Simulation summary

Crystal & Space group & Case & Theory & Remark & Result & measured \\
\hline
KPbCl3 & Pm-3m & - & PBE & - & hole eff. mass (directional harmonic avg.) 0.209 m_0; arithmetic mean of the Voigt and Reuss shear moduli 8.15 GPa; Hill-averaged Young's modulus 21.79 GPa; second-order elastic constant C$_{11}$ 51.59 GPa; second-order elastic constant C$_{12}$ 7.46 GPa & - \\
wurtzite GaSb & - & - & PBEsol & - & arithmetic mean of the Voigt and Reuss shear moduli 30.16 GPa; Hill-averaged Young's modulus 75.72 GPa; second-order elastic constant C$_{11}$ 97.58 GPa; second-order elastic constant C$_{12}$ 34.99 GPa; second-order elastic constant C$_{13}$ 21.81 GPa; second-order elastic constant C$_{33}$ 112.0 GPa & GaSb (F-43m): shear modulus = 34.2 GPa (isotropic average of measured elastic constants), Young's modulus = 85 GPa (polycrystal, 298 K) \\
ZrTa2TiSi4 & Pmmm & at 3 GPa & PBEsol & - & a-axis length 3.604 Å; b-axis lattice constant 4.527 Å; unit-cell parameter c 7.508 Å; theoretical density 8.315 g cm⁻³; mean nearest-neighbor separation 2.580 Å; shortest Ta nearest-neighbour distance 2.582 Å & - \\
sodalite-type MgO & - & - & RPBE & - & calculated minimum direct band gap 2.949 eV & MgO (magnesia, Fm-3m): band gap = 7.8 eV \\
VPtS$_2$Se$_2$ & #164 & - & rev-vdW-DF2 & - & magnetic moment per atom 0.20 μ_B/atom & - \\
wurtzite InN & #186 & - & PBE & without LO-TO splitting & highest-frequency Γ mode without LO–TO splitting 540 cm-1 & InN (F-43m): highest zone-centre phonon = 457 cm⁻¹ (film, Raman scattering) \\
ordered GaTe$_{0.25}$S$_{0.25}$Se$_{0.5}$ & - & 2D form & HSE06@PBE & - & calculated minimum direct band gap 2.229 eV & - \\
HfSnSe$_2$S$_2$ & - & 2D form, uniaxially strained in-plane by -1.6%, normal to a shortest lattice vector & LDA (VWN) & - & calculated energy gap 0.00 eV & - \\
wurtzite AlSb & - & - & RPBE & - & V/N 30.8 Å3/atom & AlSb (F-43m): volume = 28.86 Å³/atom (diffraction) \\
TaWS$_2$Se$_2$ & #156 & - & PET-OMAD-S (machine-learned potential) & doubtful: it includes the strain energy of another functional's geometry & E$_f$ -0.85 eV atom⁻¹ & - \\
ordered Ba$_{0.5}$Sr$_{0.5}$TiO$_3$ & #225 & - & r2SCAN & - & average electron effective mass 0.62 m_0 & - \\
ordered CdS$_{0.5}$Se$_{0.5}$ & #156 & - & GW (G0W0@PBE) & - & calculated energy gap 1.36 eV & - \\
Cd$_2$CuO$_3$ & #71 & +1% equibiaxial strain in (100) & PBE & - & DOS within ~0.2 eV of E$_F$ 0.139 states/eV per atom & - \\
Fe2CoNi & P4/mmm & - & LDA & - & DOS within ~0.2 eV of E$_F$ 1.235 states/eV per atom; DOS spin polarization near E$_F$ -69.41 %; highest spin magnetic moment among all atomic sites 2.511 μ_B & - \\
Ga$_2$AlN$_3$ & #164 & at p = 8 GPa & LDA & - & average electron effective mass 0.29 m_0 & - \\
Cs$_2$BiPb$_3$ & #166 & - & r2SCAN & - & E$_f$ -0.30 eV atom⁻¹ & - \\
hcp Ag & - & +1.5% equibiaxial strain in (0001) & r2SCAN & - & DOS within ~0.2 eV of E$_F$ 0.277 states/eV per atom; average v$_F$ 13.87 10⁵ m/s; strain energy 4.081 meV per atom; avg. in-plane stress (+ = tension) 2.477 GPa & - \\
Li$_2$SiO$_3$ & #36 & -2.4% equibiaxial strain in (001) & rev-vdW-DF2 & - & calculated minimum direct band gap 5.539 eV & - \\
ScIn$_2$N$_3$ & #156 & - & PET-OMAD-S (machine-learned potential) & without LO-TO splitting & highest-frequency Γ mode without LO–TO splitting 606 cm-1 & - \\
ordered Mg$_{0.25}$Cd$_{0.75}$MnO$_2$ & #156 & - & CHGNet 0.3.0 (machine-learned potential) & not the ground state & V/N 15.0 Å3/atom & - \\
Lu2Zn17 & R-3m & +2.4% biaxial strain in the (0001) plane & PET-OMAD-S (machine-learned potential) & - & strain energy 8.865 meV per atom; avg. in-plane stress (+ = tension) 3.774 GPa & - \\
Sr$_3$MgPtO$_6$ & #167 & -1.6% [1$\bar{1}$00] uniaxial strain & LDA & - & ⟨ε$_⊥$⟩ 0.434 % & - \\
AlSb2PTe5 & P-3m1 & P-3m1 order with 0% unlike pairs & LDA & - & DOS within ~0.4 eV of E$_F$ 0.466 states/eV per atom & - \\
PbGe$_3$Te$_4$ & #6 & - & r2SCAN & doubtful: it includes the strain energy of another functional's geometry & E$_f$ -0.12 eV atom⁻¹ & - \\